DFT results

formula	symmetry	case	measured	functional	remark	result
W3VCrN5 (tungsten vanadium chromium nitride)	R3m, no. 160	at 1.5 GPa	-	PBEsol	not the ground state	unit cell dimension a 2.836 Å; lattice parameter c 40.38 Å; density 12.83 g/cm3; average nearest-neighbour interatomic distance 2.091 Å; shortest V–neighbor distance in the first coordination shell 2.046 Å; maximum first-shell bond length around vanadium 2.064 Å
PtPdSi2 (platinum palladium silicide)	Fm-3m, no. 225	-	-	PBEsol	-	unit cell dimension a 6.065 Å; density 10.65 g/cm3; average nearest-neighbour interatomic distance 2.626 Å; minimum nearest-neighbour distance for Pt 2.626 Å
Al6N5As	R3, no. 146	-	-	HSE06	-	unit cell dimension a 5.629 Å; lattice parameter c 15.66 Å; density 3.557 g/cm3; average nearest-neighbour interatomic distance 1.943 Å; shortest As–neighbor distance in the first coordination shell 2.282 Å; maximum first-shell bond length around arsenic 2.290 Å
WNi5PtCu5	Cm	at 2.5 GPa	-	r²SCAN	-	unit cell dimension a 10.99 Å; b lattice parameter 3.652 Å; lattice parameter c 6.938 Å; density 11.81 g/cm3; average nearest-neighbour interatomic distance 2.473 Å; shortest Pt–neighbor distance in the first coordination shell 2.548 Å
Al7P2AsSb4	R3m, no. 160	-	-	r²SCAN	-	unit cell dimension a 4.175 Å; lattice parameter c 71.86 Å; density 3.732 g/cm3; average nearest-neighbour interatomic distance 2.507 Å
orthorhombic MoF6	-	[001] axis strained uniaxially by +1.5%	MoF6 (Pnma): a = 9.394, b = 8.543, c = 4.959 Å (diffraction, on the paper's own axes); unstrained MoF6 (orthorhombic, Pnma): density = 3.393 g/cm³ (173.83 K)	r2SCAN+D3(BJ)	doubtful: the pseudopotential, basis or grid may have caused an error	unit cell dimension a 9.166 Å; b lattice parameter 8.383 Å; lattice parameter c 4.948 Å; density 3.668 g/cm3
Ni6In2SnSb (nickel indium tin antimonide)	Pmm2, no. 25	-	-	r²SCAN	-	unit cell dimension a 4.154 Å; b lattice parameter 5.147 Å; lattice parameter c 7.209 Å; density 8.858 g/cm3; average nearest-neighbour interatomic distance 2.479 Å
Sn2CdPbSeS3	Cm, no. 8	-	-	PBEsol	-	unit cell dimension a 13.40 Å; b lattice parameter 4.074 Å; lattice parameter c 7.144 Å; density 6.330 g/cm3; average nearest-neighbour interatomic distance 2.790 Å; conventional-cell β 100.0 degrees
ordered Hf0.75Ti0.25O2	R-3m, no. 166	at 8 GPa	-	HSE06	-	unit cell dimension a 3.493 Å; lattice parameter c 33.85 Å; density 9.905 g/cm3; average nearest-neighbour interatomic distance 2.100 Å; shortest O–neighbor distance in the first coordination shell 2.005 Å; maximum first-shell bond length around oxygen 2.454 Å
Pt2TiS2Se4	P-3m1, no. 164	-	-	r2SCAN+D3(BJ)	-	unit cell dimension a 3.630 Å; lattice parameter c 16.45 Å; density 7.236 g/cm3; average nearest-neighbour interatomic distance 2.486 Å
Al	Im-3m	at 2.5 GPa	Al (fcc, Fm-3m) at ambient pressure: density = 2690 kg/m³	r²SCAN	-	unit cell dimension a 3.154 Å; density 2.856 g/cm3; average nearest-neighbour interatomic distance 2.732 Å; shortest Al–neighbor distance in the first coordination shell 2.732 Å; maximum first-shell bond length around aluminum 2.732 Å; volume strain εV -2.822 %
NiRu3Co2 intermetallic	Amm2, no. 38	(100) biaxial strain, ε = +4.5%	-	r²SCAN	-	unit cell dimension a 4.015 Å; b lattice parameter 2.748 Å; lattice parameter c 14.11 Å; density 10.24 g/cm3; average nearest-neighbour interatomic distance 2.538 Å; shortest Ru–neighbor distance in the first coordination shell 2.540 Å
CuCd2GaSe4	Pmn21	-	-	r²SCAN	-	unit cell dimension a 8.222 Å; b lattice parameter 7.210 Å; lattice parameter c 6.810 Å; density 5.545 g/cm3; average nearest-neighbour interatomic distance 2.479 Å
rhombohedral perovskite CrLaO3	-	-	a = 5.53, c = 13.354 Å (diffraction); CrLaO3 (Pnma): density = 6.7 g/cm³	PBEsol	-	unit cell dimension a 5.478 Å; lattice parameter c 13.12 Å; density 6.981 g/cm3; average nearest-neighbour interatomic distance 2.043 Å; shortest La–neighbor distance in the first coordination shell 2.417 Å; maximum first-shell bond length around lanthanum 2.718 Å
rutile NiF2	-	-	a = 4.651, c = 3.084 Å (tetragonal), density = 4.7 g/cm³ (tetragonal)	PBEsol	-	unit cell dimension a 4.637 Å; lattice parameter c 3.043 Å; density 4.908 g/cm3; average nearest-neighbour interatomic distance 1.984 Å
Li3PO4	Pnma	+2% biaxial strain in the (010) plane	Li3PO4 (Pnma): a = 10.475, b = 6.115, c = 4.923 Å (diffraction, on the paper's own axes); unstrained Li3PO4 (orthorhombic (S1_2), Pnma): density = 2.45 g/cm³	r²SCAN	-	unit cell dimension a 10.65 Å; b lattice parameter 5.993 Å; lattice parameter c 5.004 Å; density 2.408 g/cm3; average nearest-neighbour interatomic distance 1.693 Å; shortest O–neighbor distance in the first coordination shell 1.544 Å